First-principles data

formula & space group & system & theory & result & observed \\
\hline
C1 N1 Ti2 & Fd$\bar{3}$m & dilute Cu impurity & r2SCAN meta-GGA & heat of solution of Cu 3.02 eV; heat of solution of Cu at saturation 3.02 eV; change of volume by one atom of Cu 9.8 Å³; excess of the heat at saturation over that from the element 0.00 eV & - \\
Cd1 Na8 O10 Sb2 & P$\bar{1}$ & - & r2SCAN meta-GGA & computed band gap 2.7 eV & - \\
Co7Al3 & C2/m & (010) surface & r2SCAN meta-GGA & surface energy 2.3 J/m² & - \\
Fe1 Li1 O2 & P6$_3$mc & (0001) surface plane & r2SCAN meta-GGA & surface energy 0.9 J/m² & - \\
Cr1 N7 Ni2 Th4 & Immm & - & HSE06 hybrid DFT & computed band gap 0.0 eV & - \\
Bi4 La1 Rb5 Te10 & C2/m & - & r2SCAN+rVV10 & volume 39 Å³ per atom & - \\
TlGeS & P-3m1 & - & vdW-DF3-opt2 & density 6.05 g/cm³; energy above competing phases 79 meV/atom & - \\
Mo11 W5 & Pm & (110) surface plane & the study of adsorption in BEEF-vdW (on RPBE's structures) & spread of the adsorption energy of CO over BEEF-vdW's ensemble 0.20 eV & - \\
Hf1 Si1 & I4/mmm & - & r2SCAN meta-GGA & magnetic moment 0.0 μB per atom & - \\
C1 Ge4 Ni16 Si4 & Cm & no spin & r2SCAN meta-GGA & formation energy -0.3 eV per atom & - \\
Cd1 Ga2 Se4 & R3 & - & HSE06 hybrid DFT & computed least direct gap 2.44 eV; computed band gap with spin-orbit coupling 2.34 eV & Cd1 Ga2 Se4 (I-4): smallest direct gap 2.5 eV (direct, photoconductivity), band gap 2.43 eV \\
As1 F5 & P6$_3$/mmc & scheme: MBD, parts: molecules & HSE06+TS & lattice energy in HSE06+TS 33.2 kJ/mol & - \\